{"compound": "cadmium selenide (CdSe)", "space_group": "P63/mmc", "system": "(11-20) surface, 10.2 Å slab", "method": "DFT (PBE)", "surface energy [J/m2]": 0.2}
{"compound": "In2Ga3AlAs6", "space_group": "Cm", "system": "neutral Ga-on-In antisite (site 1 of 2), 36-atom cell, from the pure elements", "method": "DFT (PBEsol)", "defect formation energy [eV]": -0.3}
{"compound": "PtFe", "system": "(110)-oriented film, around 8 angstroms thick, outermost iron swapped out for ruthenium", "method": "DFT (PBEsol)", "density of states within about 0.2 eV of the Fermi level [states/eV per atom]": 1.473, "spin polarisation near the Fermi level [%]": 16.10, "largest spin moment on one atom [μB]": 2.747}
{"compound": "ordered Sn0.25Ge0.75", "space_group": "P63mc", "system": "point defect Ga(Ge) (next to 3 Ge and 1 Sn), 4.17% Ga-doped", "method": "DFT (r2SCAN)", "density of states within about 0.4 eV of the Fermi level [states/eV per atom]": 0.119}
{"compound": "ordered Sn0.125Ge0.125Si0.75", "space_group": "P-42m", "system": "point defect V(Ge)^{×}, vs. pure elements, 32 atoms/cell", "method": "vdW-DF-cx", "remark": "doubtful: it includes the strain energy of another functional's geometry", "defect formation energy [eV]": 2.0}
{"compound": "Ni2PI (010)", "space_group": "Cm", "system": "3.7 Å slab", "method": "DFT (LDA)", "calculated band gap [eV]": 0.0}
{"compound": "Mg5S3Te2", "space_group": "I-4m2", "system": "(100) surface, 6.4 Å film", "method": "DFT (PBE)", "calculated smallest direct gap [eV]": 1.919}
{"compound": "ordered In0.5Al0.5As0.5Sb0.5 (11-20)", "space_group": "R3m", "system": "4.3 Å slab", "method": "PBE+D3", "electron affinity [eV]": 3.5}
{"compound": "titanium orthosilicate (TiSiO4)", "space_group": "Cmmm", "system": "(100) surface, 12.6 Å slab", "method": "PET-OMat-S (machine-learned potential)", "surface energy [J/m2]": 0.6}
{"compound": "ordered In0.6Ga0.4P0.6As0.4 (100)", "space_group": "Imm2", "system": "8.3 Å slab", "method": "DFT (PBE)", "surface energy [J/m2]": 0.5}
{"compound": "Ti3HfCN3", "space_group": "R3m", "system": "neutral N vacancy (site 3 of 3), under +4.5% of biaxial strain in the (0001) plane, 32-atom cell, from the pure elements", "method": "PET-OMat-S (machine-learned potential)", "defect formation energy [eV]": 3.3}
{"compound": "CaTi2O4", "space_group": "Cmcm", "method": "DFT (PBE)", "lattice constant a [Å]": 3.073, "lattice constant b [Å]": 9.811, "lattice constant c [Å]": 10.13, "density [g/cm³]": 4.345, "mean distance to the nearest neighbour [Å]": 2.060, "mean distance from Ca to its 6 nearest neighbours [Å]": 2.374, "experiment": "a = 3.136, b = 9.727, c = 9.976 Å (diffraction, on the paper's own axes)"}